cubic AgAuYMg (F4̄3m) was studied in PBEsol, where its elastic stiffness c44 equals 22.85 GPa, its Voigt-Reuss-Hill Poisson ratio ν_VRH equals 0.387, its polycrystalline longitudinal sound velocity equals 3.623 km s⁻¹, its v_t (polycrystal) equals 1.558 km s⁻¹ and its θ_D from elastic constants equals 192.6 K.
Within PET-MAD-S 1.6+D3(BJ) (machine-learned potential), tetragonal AlHg₂LiSe₄ (I4̄) is found to have a Voigt–Reuss–Hill shear modulus of 16.05 GPa, an isotropic Young's modulus in the Voigt–Reuss–Hill (VRH) scheme of 42.97 GPa, an elastic stiffness c11 of 57.27 GPa, an elastic stiffness c12 of 40.05 GPa, an elastic stiffness c13 of 37.04 GPa and an elastic stiffness c33 of 57.55 GPa.
Within PBEsol, orthorhombic Al₉TaTi₂ (Fmmm) (remark: without LO-TO splitting) is found to have a highest Γ-point phonon frequency of 379 cm-1.
Within HSE06, cubic MnZr₃O (Pm3̄m) (under uniaxial strain of -1% in the [110] direction) is found to have a net magnetization of 0.64 μB per atom.
Within r2SCAN+D3(BJ), orthorhombic WLa₂N₄ (Fddd) is found to have a volume per atom of 16.9 A^3/atom.
Within r2SCAN, monoclinic InAg₅F₈ (C2/m) is found to have a bulk modulus B of 47 GPa.
WMo2Al (P42/mmc) was studied in r2SCAN+SOC, where its volume per atom equals 15.2 A^3/atom.
Within LDA, monoclinic MoRe₂S₄SeTe (Cm) (remark: doubtful: it includes the strain energy of another functional's geometry) is found to have a ΔE_mix vs. Cm Mo₃S₄SeTe and Cm Re₃S₄SeTe of -27.07 meV per atom.
Within WC, Pt8Ni2ZnHg (I4/mmm) is found to have a N(E) within ~0.4 eV of E_F of 1.004 states/eV per atom, a spin polarization around the Fermi energy of -19.61 % and a maximum atom-resolved spin moment of 0.814 μB.
rhombohedral YAgTe₂ (R3m) was studied in LDA, where its volume per atom equals 32.5 A^3/atom.
Lu3Zr (Pm-3m) was studied in MACE-MPA-0 (machine-learned potential), where its polycrystalline longitudinal sound velocity equals 3.473 km s⁻¹, its v_t (polycrystal) equals 1.989 km s⁻¹ and its θ_D from elastic constants equals 218.5 K.
Within DSH, orthorhombic WBa₂O₅ (Pnma) (under uniaxial strain of +3% in the [001] direction) is found to have a theoretical band gap of 5.50 eV. In experiments on unstrained WBa2O5 (Pnma), the band gap is 3.9 eV (powder, UV-vis diffuse reflectance).
Within r2SCAN, cubic VFe (Pm3̄m) (remark: doubtful; without LO-TO splitting) is found to have a highest Γ-point phonon frequency of 197 cm-1.
Within r2SCAN, HfMoGe (Pnma) (+1.5% uniaxial strain along [010], other dimensions held) (remark: without LO-TO splitting) is found to have a highest Γ-point phonon frequency of 302 cm-1.
Within rev-vdW-DF2, tetragonal In₂Ti₆C (P4/mmm) is found to have a N(E) within ~0.2 eV of E_F of 1.153 states/eV per atom.
orthorhombic Hg₄Br₃Cl₃I₂ (Fmm2) was studied in HSE06+D3(BJ), where its formation enthalpy equals -0.71 eV atom⁻¹.
Within HSE06, trigonal Al₃CuNiCo (P3m1) is found to have a N(E) within ~0.2 eV of E_F of 0.270 states/eV per atom.
Cr2Co (Fd-3m) (-0.5% biaxial strain in the (111) plane) was studied in MEAM (force field), where its volume per atom equals 12.7 A^3/atom.
Within HISS, AgHg2AlSe2S2 (Cm) is found to have a theoretical band gap of 1.34 eV.
Within rVV10, rhombohedral VTe₂ (vanadium ditelluride) (R3m) is found to have a theoretical band gap of 0.00 eV.
KMg4SbBi2 (P4/mmm) was studied in PBEsol, where its volume per atom equals 30.7 A^3/atom.
Within PBEsol, monoclinic Mo₂Zr₂CN (P2/m) is found to have a N(E) within ~0.2 eV of E_F of 0.440 states/eV per atom, a Voigt–Reuss–Hill shear modulus of 106.9 GPa, an isotropic Young's modulus in the Voigt–Reuss–Hill (VRH) scheme of 274.6 GPa, an intraband plasma frequency ω_p (isotropic average) of 3.717 eV, a ρ_0λ averaged over transport directions of 15.90 10⁻¹⁶ Ω m² and a Voigt-Reuss-Hill Poisson ratio ν_VRH of 0.285.
Within r2SCAN+SOC, monoclinic HfMgAs₂ (C2/m) is found to have a volume per atom of 20.5 A^3/atom.
Within HSE06, trigonal Ga₂Cu₂TiMg (P3̄m1) (lattice parameters set to MgScCu₂Ga₂ values) is found to have a theoretical band gap of 0.00 eV.
tetragonal InAgCa (I4/mmm) (lattice parameters set to CaMgIn values) was studied in PBEsol, where its ρλ figure of merit for c-axis transport equals 20.54 10⁻¹⁶ Ω m².
Within r2SCAN, rhombohedral Pb₃GeS₃Se (R3m) is found to have a theoretical minimum direct band gap of 0.623 eV.
Within optPBE-vdW, trigonal TaCrAs₂ (P3̄m1) is found to have a theoretical band gap of 0.00 eV.
tetragonal ZrO₂ (zirconium dioxide) (P4₂/nmc) ((100) plane strained biaxially by +1%) was studied in r2SCAN, where its volume per atom equals 11.4 A^3/atom. When unstrained ZrO2 (P42/nmc) is measured, the volume is 11.16 Å³/atom (diffraction).
Within PET-OMat-S (machine-learned potential), tetragonal ordered GeS₀.₅Se₀.₅ (I4̄2d) (remark: doubtful: it relaxed to a cell whose proportions differ from the given one's by over 8%; without LO-TO splitting) is found to have a highest Γ-point phonon frequency of 177 cm-1.
triclinic Si₃GeTe₄I₄ (P1) ((010) plane strained biaxially by -2.25%) was studied in PET-OMat-S+D3(BJ) (machine-learned potential), where its ΔE vs. the undeformed cell equals 3.837 meV per atom and its mean biaxial stress (tension positive) equals -0.830 GPa.
Within r2SCAN, orthorhombic AlWO₄ (Cmmm) ((010) plane strained biaxially by +3.6%) (remark: without LO-TO splitting) is found to have a highest Γ-point phonon frequency of 821 cm-1.
Within r2SCAN+D3(BJ), Cu3Ga3S3Te2Se (P31m) is found to have a volume per atom of 22.6 A^3/atom.